{"compound": "Ni3Zn2As", "space_group": "R-3m, no. 166", "method": "DFT-r2SCAN", "mean atomic volume [Å^3/atom]": 12.6}
{"compound": "(C6H10N2)Cl2", "space_group": "P-1, no. 2", "method": "r2SCAN+rVV10", "mean atomic volume [Å^3/atom]": 9.6, "lab value": "volume = 9.82 Å³/atom (100 K, diffraction)"}